First-principles data

Formula & Space group & Case & Functional & Remark & Result & lab value \\
\hline
alpha-GeTe & R3m, no. 160 & - & r2SCAN0 & - & isotropic shear modulus 23.7 GPa; tensile modulus (isotropic) 56.9 GPa; isotropic Poisson ratio ν 0.200; c11 93.6 GPa; c12 21.8 GPa; c13 19.4 GPa & shear modulus 20 GPa (resonant ultrasound spectroscopy at room temperature), Young's modulus 50.9 GPa (resonant ultrasound spectroscopy at room temperature), Poisson's ratio 0.25 (rhombohedral, ceramic, 300 K, derived from ultrasonic sound velocities) \\
RhPdPt & P3m1 & - & DFT (r2SCAN) & - & main component Vzz of the EFG tensor at Pt 1.46 ×10²¹ V/m²; asymmetry parameter η of the Pt EFG tensor 0.00 & - \\
Ca3Pt6Si2 & Im-3m & - & DFT (r2SCAN) & - & distance to the convex hull 71 meV/atom; energy of cohesion 5.51 eV per atom; density of states at the Fermi level 0.30 per eV per atom; unrenormalised electronic heat capacity coefficient 7.7 mJ/(mol K²); crystallographic density Dx 10.84 g cm⁻³ & - \\
Ga2MnPd9 & P4/mmm, no. 123 & - & r2SCAN+SOC & - & magnetocrystalline anisotropy K 0.026 MJ/m³; magneto-crystalline anisotropy energy E_MCA 0.028 meV per magnetic atom & - \\
Ba6CuPd & P-31c, no. 163 & - & DFT (r2SCAN) & - & main component Vzz of the EFG tensor at Ba -7.11 ×10²¹ V/m²; asymmetry parameter η of the Ba EFG tensor 0.30; magnitude of CQ(Ba) 40.6 MHz; highest nuclear quadrupole resonance frequency of barium 20.6 MHz; main component Vzz of the EFG tensor at Pd 0.37 ×10²¹ V/m²; asymmetry parameter η of the Pd EFG tensor 0.00 & - \\
Na2OSb2Ti2 & I4/mmm, no. 139 & - & DFT (r2SCAN) & - & unscreened plasma frequency 0.64 eV; root-mean-square Fermi velocity 2.70 ×10⁵ m/s; product of electrical resistivity ρ and carrier mean free path λ 379 ×10⁻¹⁶ Ω m²; ωp,min 0.20 eV; maximum plasma frequency 0.77 eV; product of resistivity and electron mean free path along the most favourable axis 271 ×10⁻¹⁶ Ω m² & - \\
C36H26Cl2N2O8 & P-1, no. 2 & - & r2SCAN+rVV10 shifted to the HSE06 gap & - & V-number 6.5 & - \\
Sb8Te9 & R-3m, no. 166 & - & r2SCAN+SOC & The undoped crystal's own electrons and holes change the coefficient by 10 μV/K or more up to 10¹⁹ per cm³ at 300 K, up to 10²⁰ at 600 K and up to 10²⁰ at 900 K, and the second set's often at heavier doping and lower temperature too. Those values, of which some even have their sign reversed, hang on the overlap, and on giving electrons and holes the same relaxation time. r2SCAN can close a real gap. HSE06 gives these bands no gap & a-axis Seebeck coefficient αa (undoped, T = 600 K) 15 uV/K; a-axis Seebeck coefficient αa (undoped, T = 900 K) -8 uV/K; intrinsic c-axis thermopower at 300 K 134 uV/K & - \\
MoNiP2 & P63/mmc, no. 194 & CB electrons & HSE06+SOC & - & thermoelectric power (TEP) at 300 K with doping of 1e+19 per cubic centimetre 0 uV/K; thermoelectric power (TEP) at 300 K with doping of 1e+20 per cubic centimetre 0 uV/K; thermoelectric power (TEP) at 300 K with doping of 1e+21 per cubic centimetre -2 uV/K & - \\
Hf5Ir3 & P63/mcm, no. 193 & - & DFT (r2SCAN) & - & main component Vzz of the EFG tensor at Ir -4.76 ×10²¹ V/m²; asymmetry parameter η of the Ir EFG tensor 0.68; magnitude of CQ(Ir) 93.9 MHz; highest nuclear quadrupole resonance frequency of iridium 50.4 MHz & - \\
junction between In0.125Al0.1875Ga0.6875N and Ga0.875Al0.125N, (0001) orientation, at the in-plane lattice constant of GaN & - & - & HSE06+SOC & this method failed a lab check: barrier for holes & VBM of In0.125Al0.1875Ga0.6875N relative to Ga0.875Al0.125N 0.108 eV & - \\
tetragonal NbP(001) deposited on cubic Yb(100) & - & - & r2SCAN+rVV10 & the work of separation missed its lab check & interfacial work of separation 2.09 J/m² & - \\
Ag2AuCu & P4mm, no. 99 & 197Au Mössbauer spectroscopy & DFT (r2SCAN) & - & Au quadrupole splitting 0.48 mm/s; main component Vzz of the EFG tensor at Au 4.57 ×10²¹ V/m²; asymmetry parameter η of the Au EFG tensor 0.00 & - \\
AuCl & P42/ncm, no. 138 & - & r2SCAN+rVV10 & - & main component Vzz of the EFG tensor at Au -26.6 ×10²¹ V/m²; asymmetry parameter η of the Au EFG tensor 0.40; magnitude of CQ(Au) 352 MHz; highest nuclear quadrupole resonance frequency of gold 181 MHz & - \\
AlCo2Tb2 & Immm, no. 71 & - & DFT (r2SCAN) & - & Curie–Weiss temperature excluding 4f moments 441 K; spin-wave velocity along the fastest direction 36 km s⁻¹ & - \\
GaIrRhZr & I-4m2, no. 119 & - & DFT (r2SCAN) & - & main component Vzz of the EFG tensor at Ir 9.19 ×10²¹ V/m²; asymmetry parameter η of the Ir EFG tensor 0.00; magnitude of CQ(Ir) 181 MHz; highest nuclear quadrupole resonance frequency of iridium 90.7 MHz & - \\
AlY2 & P63/mmc, no. 194 & - & DFT (r2SCAN) & - & Curie temp. 63 K; TMF 130 K; TCW 130 K; magnon band width 216 meV & - \\
orthorhombic Ca2Ge & - & CB electrons & HSE06+SOC & - & peak relaxation-time-normalized power factor at 600 K with S at least 100 μV K⁻¹ in absolute value 29 ×10¹⁰ W/(m K² s) & - \\
BiLuO3 & C2/c, no. 15 & Pb dopant on a Bi site & r2SCAN with HSE06 band edges & - & number of unpaired electrons in the +1 charge state 0.00; number of unpaired electrons in the 0 charge state 1; number of unpaired electrons in the -1 charge state 0.00 & - \\
Ca2IrPd3Ge4 & P-4m2 & 193Ir Mössbauer spectrum & DFT (r2SCAN) & - & Ir quadrupole splitting -0.09 mm/s; main component Vzz of the EFG tensor at Ir -0.57 ×10²¹ V/m²; asymmetry parameter η of the Ir EFG tensor 0.00 & - \\
MoSe2/BiTeBr heterobilayer & - & - & r2SCAN+rVV10 with HSE06 band edges & unreliable, as it has next to no gap & CBM of MoSe2 relative to BiTeBr 1.818 eV & - \\
junction between In0.5625Ga0.4375As0.125Sb0.875 and GaSb, (110) orientation, at the in-plane lattice constant of InAs & - & - & HSE06+SOC & - & VBM of In0.5625Ga0.4375As0.125Sb0.875 relative to GaSb 0.102 eV; computed band gap Eg of In0.5625Ga0.4375As0.125Sb0.875 0.262 eV & - \\
CdF6Hg2 & P42/mnm, no. 136 & - & DFT (r2SCAN) & - & main component Vzz of the EFG tensor at Hg 13.6 ×10²¹ V/m²; asymmetry parameter η of the Hg EFG tensor 0.09; magnitude of CQ(Hg) 127 MHz; highest nuclear quadrupole resonance frequency of mercury 63.6 MHz & - \\
Au4LaPt2 & I4/mmm, no. 139 & - & DFT (r2SCAN) & - & main component Vzz of the EFG tensor at Pt -13.8 ×10²¹ V/m²; asymmetry parameter η of the Pt EFG tensor 0.00 & - \\
AuIrTa & Imm2, no. 44 & - & DFT (r2SCAN) & - & main component Vzz of the EFG tensor at Ta 2.61 ×10²¹ V/m²; asymmetry parameter η of the Ta EFG tensor 0.66; main component Vzz of the EFG tensor at Ir -11.7 ×10²¹ V/m²; asymmetry parameter η of the Ir EFG tensor 0.63 & - \\
Au2CoIrLa8 & P2/m, no. 10 & - & DFT (r2SCAN) & - & main component Vzz of the EFG tensor at Ir 42.2 ×10²¹ V/m²; asymmetry parameter η of the Ir EFG tensor 0.51 & - \\
CrMgO8P2Sr & P-1, no. 2 & absolute temperature 300 K & r2SCAN+U & - & lattice contribution to the thermal conductivity along a within one grain of size 100 nm 1.8 W/m·K; c-axis lattice thermal conductivity of a single 100 nm grain 1.6 W/m·K & - \\
GaInO4Zn & R3m, no. 160 & Ta dopant on a Ga site & r2SCAN with HSE06 band edges & further charges may be stable & transition level ε(+/0) measured from the VBM 2.98 eV & - \\
Au2Ni3Sn2 & R-3m, no. 166 & - & DFT (r2SCAN) & - & main component Vzz of the EFG tensor at Au -9.92 ×10²¹ V/m²; asymmetry parameter η of the Au EFG tensor 0.00; magnitude of CQ(Au) 131 MHz; highest nuclear quadrupole resonance frequency of gold 65.6 MHz & - \\
C11H8N3NiS4 & P-1, no. 2 & - & r2SCAN+rVV10 shifted to the HSE06 gap & - & 589 nm absorption coefficient due to k-conserving transitions 20 per μm & - \\
Al6CuFe5 & Cmmm, no. 65 & - & r2SCAN+SOC & - & magnetocrystalline anisotropy K 0.037 MJ/m³; magneto-crystalline anisotropy energy E_MCA 0.0070 meV per magnetic atom; anisotropy field Ba 0.40 T; magnetic hardness parameter κ 0.92; theoretical limit of the magnetic energy product (BH)_max 11 kJ/m³ & - \\
IrPd2Te4 & C2/m, no. 12 & 193Ir Mössbauer spectroscopy & DFT (r2SCAN) & - & Ir quadrupole splitting -0.55 mm/s; main component Vzz of the EFG tensor at Ir -3.39 ×10²¹ V/m²; asymmetry parameter η of the Ir EFG tensor 0.61 & - \\